First-principles data

| Compound | Space group | System | experiment | Functional | Remark | Calculated minimum direct band gap [eV] |
|---|---|---|---|---|---|---|
| Si(111) surface | - | 15.8 Å slab, dangling bonds saturated with H | bulk Si (Fd-3m): smallest direct gap = 3.4 eV (300 K) | AM05 | - | 1.290 |
| epsilon-GaTe | - | freestanding sheet, 3 monolayers | GaTe (P63/mmc): smallest direct gap = 1.45 eV (film, optical transmission) | PBEsol+D3 | - | 0.941 |
| InGaS3 | Cc | - | InGaS3 (P61): band gap = 2.73 eV (imaging spectroscopic ellipsometry) | HSE06@PBE | - | 2.310 |
| SnPbTe$_2$ | P4/mmm, no. 123 | - | - | PW91 | - | 0.149 |
| MgZnSe2 | R3m | (11-20) surface, 4.1 Å film | - | HSE06@PBE | - | 3.647 |
| Sb$_2$AsS$_2$(110) surface | C2/m, no. 12 | thickness t = 3.7 Å | - | revPBE+D3(BJ) | doubtful: the gap is so narrow that the bands may be crossed or inverted | 0.238 |
| B1 CsCl | - | - | CsCl (Pm-3m): band gap = 8.4 eV (approximate, exciton absorption not clearly separated, optical absorption) | PBEsol+D3(BJ) | - | 4.913 |
| mohite (SnCu$_2$S$_3$) | - | (010) surface, thickness t = 11.4 Å | - | SCAN | - | 0.237 |
| ordered In$_{0.5}$Ga$_{0.5}$Se$_{0.5}$Te$_{0.5}$ | R3m, no. 160 | freestanding sheet, 2 monolayers | - | PBE+D3(BJ) | - | 0.309 |
| zinc-blende HfC(110) surface | - | thickness t = 3.6 Å | - | LDA | - | 0.655 |
| Fe$_2$SbAsS$_2$ | P-1, no. 2 | - | - | PBE | - | 0.719 |
| TeSe | C2 | (100) surface, 22.3 Å film | bulk Se0.5Te0.5 (alloy, P3121): optical gap = 0.75 eV (approximate, nominal composition, optical absorption) | PBE | - | 0.667 |